Simulation summary

Fe5Pd (P4/mmm) / r2SCAN meta-GGA / cell volume per atom 12 A^3/atom
FeInO3 (R3m) / HSE06 hybrid DFT / cell volume per atom 12 A^3/atom; vs measured: FeInO3 (P63/mmc): volume 11.67 Å³/atom (296 K, diffraction)
PtHfIrO₆ (#31) / r2SCAN meta-GGA / cell volume per atom 11 A^3/atom
Lu₂Co₃Ru (#194), no spin / r2SCAN meta-GGA / cell volume per atom 15 A^3/atom
Zn₂MnSnO₆ (#7) / r2SCAN+U+rVV10 / cell volume per atom 11 A^3/atom
SeI₂O₆ (#15) / r2SCAN+rVV10 / cell volume per atom 17 A^3/atom
Mo3C2 (Fddd) / r2SCAN meta-GGA / cell volume per atom 12 A^3/atom
BiCoMn2O6 (Pmc21) / r2SCAN+U+rVV10 / cell volume per atom 11 A^3/atom